Calculated properties

Formula  Space group  Case  Theory  Remark  Result  lab value
Pd2Ni2GeSi3  Pm  (001) plane strained biaxially by +0.5%  SevenNet-l3i5 (machine-learned potential)  -  average volume per atom 14.1 Å3/atom  -
tantalum niobium selenide (TaNb2Se6)  C2/m  -  PBE+D3(BJ)  -  lattice parameter a 17.90 Å; lattice constant b 3.430 Å; lattice constant c 6.116 Å; volumetric mass density 7.437 g/cc; average nearest-neighbor distance ⟨dNN⟩ 2.574 Å; β angle of the conventional unit cell 90.34 °  -
In5Ga3Se5S3  Pm  (001) plane strained biaxially by +3%  r²SCAN+D3(BJ)  -  average volume per atom 27.5 Å3/atom  -
lead zinc oxide (PbZnO2)  P4/nmm  -  PBEsol  without LO-TO splitting  top zone-centre optical mode 546 cm^-1  -
β-K2Hg3Ge2S8  -  -  rev-vdW-DF2  doubtful: it includes the strain energy of another functional's geometry  formation energy per atom -0.62 eV per atom  -
indium gallium aluminum nitride (In2GaAlN4)  P3m1  -  PET-OMat-S (machine-learned potential)  -  C44 62.09 GPa  -
zinc-blende GaAs  F-43m  -  PBE  without LO-TO splitting  top zone-centre optical mode 252 cm^-1  highest zone-centre phonon = 269.1 cm⁻¹ (polycrystal, 295 K, micro-Raman)
Ta2Nb3N5  Cm  -1% biaxial strain in the (001) plane  PET-MAD-S 1.6 (machine-learned potential)  -  elastic strain energy 4.598 meV/atom; ⟨σ∥⟩ (tension positive) -6.734 GPa  -
SnSi3O8  C2  (001) plane strained biaxially by -1.2%  revPBE+D3(BJ)  -  electron effective mass m* 0.80 m_e  -
NbRu intermetallic  P-6m2  with the lattice vectors of MoRu  PBEsol  -  average nearest-neighbor distance ⟨dNN⟩ 2.710 Å; mean bond length between the Nb site and its 12 nearest neighbours 2.725 Å  -
PbSnO2  -  sheet, +1% biaxial strain in its plane  PET-MAD-S 1.6 (machine-learned potential)  -  elastic strain energy 1.770 meV/atom; mean in-plane stress (σxx + σyy)/2 (negative in compression) 0.740 N/m  -
hafnium niobium oxide (Hf3NbO8)  P2/m  -  LAK  doubtful  density of states N(E) averaged over approximately EF ± 0.4 eV 0.213 states/eV per atom  -
LuYAu6 intermetallic  R-3m  -  MACE-MPA-0 (machine-learned potential)  -  C11 140.0 GPa; C12 87.63 GPa; C13 71.72 GPa; C33 156.3 GPa; C44 8.57 GPa  -
Fe2Pt3Ni3 intermetallic  Cmmm  +1.5% strain applied along the [010] axis  PBE  -  magnetic moment per atom 1.21 μB per atom  -
barium silicide (Ba3Si4)  P4_2/mnm  -  r2SCAN  -  average volume per atom 31.3 Å3/atom  -
TaNbN  Cm  +4.5% biaxial strain in the (001) plane  PBE  -  density of states N(E) averaged over approximately EF ± 0.2 eV 0.413 states/eV per atom  -
Ti6CN5  P2/m  -  PBEsol  -  formation energy per atom -1.82 eV per atom  -
RuNbO4  Cmmm  -  PET-OMat-S (machine-learned potential)  -  average volume per atom 11.5 Å3/atom  -
β-SiC  -  -  PBEsol+D3(BJ)  without LO-TO splitting  top zone-centre optical mode 804 cm^-1  highest zone-centre phonon = 797.5 cm⁻¹ (3C (zinc blende), 292 K, FTIR reflectance)
CaGa2  P63/mmc  -1% biaxial strain in the (0001) plane  PET-OMat-S (machine-learned potential)  -  lowest zone-centre optic mode frequency (negative when imaginary) 103.7 cm^-1  -
W3Mo4 intermetallic  R-3m  -  PBE  -  calculated band gap 0.00 eV  -
ZnGa2S4  Fd-3m  -  PBEsol+D3  -  calculated direct band gap 1.500 eV  -
WTiO4  Cmmm  -  PBEsol  -  average volume per atom 10.8 Å3/atom  -
Ge3Si3N8  P3  (11-20) plane strained biaxially by +2%  PBEsol  -  mh* (harmonic average over directions) 1.486 m_e; ⟨σ∥⟩ (tension positive) 7.530 GPa  -